{"formula": "sodium peroxide", "sg": "Cmce", "xc": "DFT-LDA", "V/N [Å3/atom]": 12.0, "measured": "NaO (P-62m): volume = 12.48 Å³/atom (diffraction)"}
{"formula": "ScAlN2", "sg": "I41/amd", "case": "ε_biax = -1.5% in the (110) plane", "xc": "HSE06 hybrid DFT", "unit cell dimension a [Å]": 4.348, "cell parameter along the c axis [Å]": 8.224, "mass density [g/cm3]": 4.271, "mean distance to the closest neighbouring atom [Å]": 2.004, "min. Sc–1NN distance [Å]": 2.160, "longest center-to-vertex distance in the Sc coordination polyhedron [Å]": 2.176}
{"formula": "LaY2Cd3", "sg": "P-3m1", "xc": "DFT (PBEsol)", "DOS near EF (about ±0.4 eV) [states/eV per atom]": 1.012, "energy relative to the composition-weighted average of LaCd and YCd in their Pm-3m forms [meV atom⁻¹]": 19.74}
{"formula": "GaAlB2N4", "sg": "R3m", "case": "ε_biax = +1% in the (0001) plane", "xc": "PET-OMAD-S (machine-learned potential)", "V/N [Å3/atom]": 8.5}
{"formula": "B2 CoHf", "case": "using the CoIn cell parameters", "xc": "WC", "net spin moment [μB/atom]": 0.22}
{"formula": "MgH4O2BrCl", "sg": "Cm", "xc": "HSE06 hybrid DFT", "heat of formation [eV/atom]": -1.37}
{"formula": "CsRbSn2F6", "sg": "Amm2", "xc": "DFT (PBEsol)", "remark": "doubtful", "cell parameter along the c axis [Å]": 15.74}
{"formula": "Cd3Mn2SeTe4", "sg": "I-4m2", "case": "on the lattice of Cd3Zn2SeTe4", "xc": "CAM-B3LYP", "net spin moment [μB/atom]": 1.00}
{"formula": "Cu3AuAg8", "sg": "C2/m", "xc": "DFT (PBEsol)", "heat of formation [eV/atom]": 0.06}
{"formula": "Mg2Zn2STe3", "sg": "Cm", "xc": "r2SCAN meta-GGA", "static εr": 9.1}
{"formula": "Sb2S2Te", "sg": "C2/m", "xc": "HSE06+D3(BJ)", "remark": "doubtful: it includes the strain energy of another functional's geometry", "ΔE relative to R-3m [meV atom⁻¹]": 6.00}
{"formula": "CsLiTeO4", "sg": "F-43m", "xc": "r2SCAN meta-GGA", "computed band gap [eV]": 3.66}
{"formula": "RbAlPH", "sg": "P63mc", "case": "ε_biax = -3% in the (0001) plane", "xc": "B3LYP+SOC", "computed band gap [eV]": 3.29}
{"formula": "trigonal selenium", "case": "ε_biax = +0.8% in the (11-20) plane", "xc": "rev-vdW-DF2", "energy difference ΔE with respect to the unstrained lattice [meV atom⁻¹]": 0.606, "mean in-plane stress (negative in compression) [GPa]": 0.517}
{"formula": "Ti2PdNi3Al2", "sg": "P-4m2", "xc": "r²SCAN-L", "V/N [Å3/atom]": 13.3}
{"formula": "PbRu2O6", "sg": "P-31m", "xc": "SevenNet-l3i5 (machine-learned potential)", "lowest ω_opt(Γ) (< 0 if imaginary) [cm^-1]": 73.54}
{"formula": "ZnIr2Te4", "sg": "Fd-3m", "xc": "r2SCAN meta-GGA", "V/N [Å3/atom]": 25.4}
{"formula": "rubidium hexabromotellurate", "sg": "I4/m", "xc": "B3PW91", "computed lowest direct bandgap [eV]": 3.454}
{"formula": "Sr2BiF2", "sg": "I4/mmm", "xc": "r2SCAN meta-GGA", "computed band gap [eV]": 0.00}
{"formula": "Ir5Cu", "sg": "P4/mmm", "xc": "DFT (PBEsol)", "intrinsic resistivity at 300 K [μΩ-cm]": 8.0}
{"formula": "HfNiCuIn", "sg": "F-43m", "case": "-3% biaxial strain in the (001) plane, other dimensions held", "xc": "HISS+SOC", "DOS near EF (about ±0.2 eV) [states/eV per atom]": 0.257, "mean magnitude of the group velocity on the Fermi surface [10⁵ m/s]": 6.152, "energy difference ΔE with respect to the unstrained lattice [meV atom⁻¹]": 30.97, "mean in-plane stress (negative in compression) [GPa]": -11.47}
{"formula": "Sc2SnSe", "sg": "R-3m", "xc": "r2SCAN meta-GGA", "remark": "doubtful: it relaxed to a cell whose proportions differ from the given one's by over 8%", "DOS near EF (about ±0.2 eV) [states/eV per atom]": 0.362, "mean magnitude of the group velocity on the Fermi surface [10⁵ m/s]": 4.373}
{"formula": "PtPdSe4", "sg": "P21/c", "case": "+1.5% biaxial strain in the (001) plane", "xc": "r²SCAN+rVV10", "V/N [Å3/atom]": 22.6}
{"formula": "NaMgAsO4", "sg": "I-4", "case": "at p = 5 GPa", "xc": "DFT-LDA", "computed band gap [eV]": 4.08}
{"formula": "RbRhTe2", "sg": "R-3m", "xc": "PBEsol0", "computed band gap [eV]": 1.65}
{"formula": "BiYO3", "sg": "R-3", "xc": "r²SCAN+D3(BJ)", "mass density [g/cm3]": 7.551, "mean distance to the closest neighbouring atom [Å]": 2.233, "unit cell dimension a [Å]": 6.010, "cell parameter along the c axis [Å]": 14.59, "avg. NN distance at the Y site (6 neighbors) [Å]": 2.287}
{"formula": "MnFe", "sg": "P4/mmm", "xc": "DFT-LDA", "K0 [GPa]": 341}
{"formula": "Pt4S7Te", "sg": "R3m", "case": "using the Mo4S7Te cell parameters", "xc": "PET-MAD-S 1.6 (machine-learned potential)", "remark": "without LO-TO splitting", "highest Γ-point phonon frequency [cm^-1]": 371}
{"formula": "ScTi4Cu", "sg": "P4/mmm", "xc": "DFT (PBEsol)", "heat of formation [eV/atom]": -0.01}
{"formula": "NbMo4Si", "sg": "Amm2", "case": "+2% [001] uniaxial strain", "xc": "r2SCAN meta-GGA", "DOS near EF (about ±0.2 eV) [states/eV per atom]": 0.789, "energy difference ΔE with respect to the unstrained lattice [meV atom⁻¹]": 4.334, "uniaxial tensile stress (negative in compression) [GPa]": 4.568}
{"formula": "Al2NP", "sg": "P3m1", "xc": "rSCAN", "remark": "doubtful: the gap is so narrow that the bands may be inverted", "direction-averaged hole mass mh (harmonic mean) [m₀]": 0.422}
{"formula": "stannite Cu2HgSiTe4", "sg": "I-42m", "case": "+0.8% [100] uniaxial strain", "xc": "PET-OMat-S (machine-learned potential)", "remark": "without LO-TO splitting", "highest Γ-point phonon frequency [cm^-1]": 333}